Simulation summary

* Eu2Zn2GeSn (P-6m2, no. 187): HSE06 (remark: doubtful: it relaxed to a cell whose proportions differ from the given one's by over 8%) magnetic moment 2.3 Bohr magnetons per atom
* Co3NiAl2 (Cm): HSE06 magnetic moment 1.0 Bohr magnetons per atom
* Heusler FeCo2Ge: PBEsol+SOC magnetic moment 1.3 Bohr magnetons per atom; vs observed: net moment = 1.44 μB/atom
* Fe6MnGe (P4/mmm, no. 123): GGA-PBEsol magnetic moment 1.5 Bohr magnetons per atom
* ScCu2O4 (I4_1/a, no. 88), at the lattice parameters of GdCu2O4: GGA-PBEsol magnetic moment 0.1 Bohr magnetons per atom
* TaCr3S8 (R-3m), spins up-up-down: PBEsol+SOC magnetic moment 0.2 Bohr magnetons per atom
* Co2Ag3Cu3 (Amm2, no. 38), +1.5% [010]/[001] shear strain: r²SCAN magnetic moment 0.4 Bohr magnetons per atom
* CsMnFeCl6 (P312, no. 149): GGA-PBEsol (remark: not the ground state) magnetic moment 1.0 Bohr magnetons per atom
* PdCo2Pt5Ni2 (P2/m, no. 10): GGA-PBEsol magnetic moment 0.7 Bohr magnetons per atom
* Co3Ni4Pt (P2/m, no. 10): GGA-PBEsol magnetic moment 1.0 Bohr magnetons per atom
* USb (Pm-3m): r²SCAN magnetic moment 1.5 Bohr magnetons per atom
* MnFe14Si (Cmmm), +1.5% uniaxial strain along [100]: r²SCAN magnetic moment 2.3 Bohr magnetons per atom